Simulation summary

formula; space group; case; functional; remark; computed band gap [eV]; lab value
monoclinic Zr2HfN3; Cm, #8; +2.4% [001] uniaxial strain, lateral dimensions fixed; GGA-PBEsol; -; 0.00; -
monoclinic Sn2Ni3Sb2; C2/m, #12; [001] axis strained uniaxially by -3%; GGA-PBE; -; 0.00; -
trigonal InScN2; P3m1, #156; -; GW (G0W0@PBE); -; 1.95; -
monoclinic NbInS2Se2; Pm, #6; [001] axis strained uniaxially by +1.5%; PBE+rVV10L; -; 0.00; -
orthorhombic AlGaScN3; Imm2, #44; -; DFT-LDA; -; 1.56; -
21R-SiC; -; [1-100] axis strained uniaxially by +4.5%; GFN1-xTB (tight binding); -; 2.03; unstrained SiC (21R, R3m): band gap 2.86 eV (exciton energy gap, at 4.2 or 6 K)
rhombohedral AuPd; R-3m, #166; (0001) in-plane biaxial strain of -0.5%; vdW-DF-cx; -; 0.00; -
SnGeSb4Te8; -; sheet, +1% biaxial strain in its plane; SCAN; -; 0.45; -
monoclinic Pt8GeSi7; Pm, #6; (001) in-plane biaxial strain of +2.4%; vdW-DF-cx; -; 0.00; -
trigonal ZnMgO2; P3m1, #156; (0001) in-plane biaxial strain of -0.75%; WC; -; 1.68; Mg0.5Zn0.5O (alloy): band gap 4.5 eV (film)
trigonal GaCu2ScO4; P-3m1, #164; in the ScCu2InO4 lattice; GW (G0W0@PBE); -; 1.82; -
tetragonal SnPb3S4; P4/mmm, #123; -; HSE06 hybrid DFT; -; 0.21; -
monoclinic In5P2AsBi2; Cm, #8; -; HSEsol; -; 0.00; -
orthorhombic NaGe2N3; Cmc21, #36; -2.25% [010] uniaxial strain, lateral dimensions fixed; HSE06@PBE; -; 3.82; -
rhombohedral MoZrN2; R-3m, #166; -; LAK; -; 0.00; -
Ba2PbSnO6; Fm-3m; at 6 GPa; MS2; -; 0.19; -
orthorhombic SnMnCs2Te4; Fddd, #70; [010] axis strained uniaxially by +1.2%; GGA-PBE; -; 0.57; -
layered hexagonal AlN; P63/mmc; -0.75% biaxial strain in the (10-10) plane; GW (G0W0@PBE); -; 4.84; unstrained AlN (wurtzite, P63mc): band gap 6.2 eV (298 K)
ZrSn2S6; P-3m1; at 3 GPa; HSE06 hybrid DFT; -; 1.37; -
TlI-type AgCl; -; -; HSE06@PBE; -; 1.81; AgCl (Fm-3m): band gap 3.0 eV
hexagonal BSb; P-6m2, #187; -; DFT-LDA; doubtful: the gap is so narrow that the bands may be crossed or inverted; 0.07; -
triclinic SiPCl; P1, #1; [001] axis strained uniaxially by +1.6%; PBEsol+D3; -; 0.73; -
monoclinic PdZrSe4; P2/m, #10; [001] axis strained uniaxially by +1.2%; rev-vdW-DF2; -; 0.00; -
zinc-blende SiGe; -; -; GGA-PBEsol; -; 0.47; Si0.5Ge0.5 (alloy, amorphous): optical gap 1.45 eV (film, hydrogenated a-Si,Ge:H, about 50 at.% Ge, glow discharge, Tauc plot)